EAM (force field) run on Mo2CuNiAl8 [P4/mmm], -3.6% biaxial strain in the (100) plane finished: cell volume per atom = 20.0 Å^3/atom
PBEsol run on ordered In0.5Al0.5P0.5Sb0.5 [R3m] finished: cell volume per atom = 27.2 Å^3/atom
PBEsol run on B2 NiMn [Pm-3m], at 15 GPa finished: cell volume per atom = 11.0 Å^3/atom; vs expt.: NiMn (Pm-3m) at ambient pressure: volume 13.23 Å³/atom (diffraction)
PBEsol run on AgCrHfS4 [P2/m], +0.8% uniaxial strain along [100] finished: cell volume per atom = 19.3 Å^3/atom
PBEsol run on W3MoRu2 [Amm2], at 16 GPa finished: cell volume per atom = 14.3 Å^3/atom
PET-OMat-S (machine-learned potential) run on Ti2NbN3 [P-3m1], +1.6% biaxial strain in the (0001) plane finished: cell volume per atom = 10.2 Å^3/atom
PET-OMat-S (machine-learned potential) run on CdZnO2 [P3m1], -0.75% uniaxial strain along [0001] finished: cell volume per atom = 14.6 Å^3/atom
PBE run on NaYC2O6 [C2], +0.8% uniaxial strain along [100] finished: cell volume per atom = 12.5 Å^3/atom
PBEsol run on WVSn2S8 [C2/m] finished: cell volume per atom = 21.7 Å^3/atom
SevenNet-l3i5 (machine-learned potential) run on Hf2Ta3C5 [R-3m], -1% biaxial strain in the (0001) plane finished: cell volume per atom = 11.6 Å^3/atom
r2SCAN run on CaF2 [Fm-3m], +0.5% biaxial strain in the (111) plane finished: cell volume per atom = 13.5 Å^3/atom; vs expt.: unstrained CaF2 (Fm-3m): volume 13.59 Å³/atom (diffraction)
PBEsol run on Ag3Cu3Sn2 [Pm], -1.6% uniaxial strain along [001] finished: cell volume per atom = 16.1 Å^3/atom